## wolframite-type GaTaO₄
HSE06 results
unit-cell parameter a: 4.599 Å
lattice constant b: 5.580 Å
lattice constant c: 4.968 Å
crystallographic density D_x: 8.198 g/cm³
avg. NN distance r_NN: 1.929 Å
experiment: a = 4.593, b = 5.569, c = 4.965 Å (298 K, synchrotron powder XRD, on the paper's own axes)

## BaReF₆ (space group R-3m)
HSE06 results
unit-cell parameter a: 7.537 Å
lattice constant c: 7.437 Å
crystallographic density D_x: 5.956 g/cm³
avg. NN distance r_NN: 2.063 Å

## C₁₈H₁₀Cl₂O₂S₂ (space group P-1)
r²SCAN+D3(BJ) results
unit-cell parameter a: 3.830 Å
lattice constant b: 8.759 Å
lattice constant c: 11.20 Å
crystallographic density D_x: 1.748 g/cm³
avg. NN distance r_NN: 1.266 Å
minimum first-shell distance around C: 1.080 Å
experiment: a = 3.861, b = 8.825, c = 11.232 Å (single crystal, 130 K, single-crystal X-ray diffraction, on the paper's own axes)

## Pb₃S₂Se (space group C2/c)
PBEsol results
unit-cell parameter a: 7.309 Å
lattice constant b: 12.68 Å
lattice constant c: 7.313 Å
crystallographic density D_x: 7.950 g/cm³
avg. NN distance r_NN: 2.953 Å
interaxial angle β in the conventional cell: 109.5 deg